Q: What does HSE06 hybrid DFT give for SnF3 in Fm-3m, no. 225?
A: The calculated smallest direct gap is 4.680 eV.

Q: What does HSEsol give for Ba2CaS3 in Immm, no. 71?
A: The calculated band gap is 3.0 eV.

Q: What does vdW-DF3-opt1 give for B3Al2P4As in R3m, no. 160 (remark: doubtful: it includes the strain energy of another functional's geometry)?
A: The formation energy is -0.2 eV/atom.

Q: What does DFT (PBEsol) give for InGaPBi in P2221?
A: The volume is 28 Å³/atom.

Task: estimate the DFT (PBEsol) result for Li5Ni in P-62m, no. 189.
Answer: density of states within about 0.2 eV of the Fermi level 0.386 states/eV per atom, shear modulus (Hill average) 8.97 GPa, Young's modulus (Hill average) 24.09 GPa, elastic constant C11 34.81 GPa, elastic constant C12 23.37 GPa and elastic constant C13 15.23 GPa

Task: estimate the DFT (PBEsol) result for Na3TaSe3S in Cm.
Answer: lowest optical phonon at the zone centre (negative if imaginary) 29.87 cm⁻¹

Q: What does SevenNet-l3i5 (machine-learned potential) give for full-Heusler Co2FeAl (-1.2% uniaxial strain along [001])?
A: The energy relative to the unstrained cell is 0.191 meV/atom and the uniaxial stress, positive in tension is -0.459 GPa.

Q: What does DFT (PBEsol) give for TiHg2Cu3 in P-3m1, no. 164?
A: The bulk modulus is 129 GPa.

Task: estimate the r2SCAN meta-GGA result for Ta3Pd2 in I4/mmm, no. 139 (+2% biaxial strain in the (001) plane).
Answer: volume 17 Å³/atom

Task: estimate the HSE06 hybrid DFT result for Pt5In in P-62m, no. 189 (+1.6% biaxial strain in the (0001) plane).
Answer: volume 16 Å³/atom

Task: estimate the GW (G₀W₀@r²SCAN) result for N in P-1, no. 2.
Answer: calculated band gap 13.5 eV
When N2 (Pa-3) is measured, the optical gap is 8.5 eV (film, 6 K, VUV absorption).

Q: What does r2SCAN meta-GGA give for FrCsRhF5 in Pmmm?
A: The mean distance from Cs to its 10 nearest neighbours is 3.136 Å.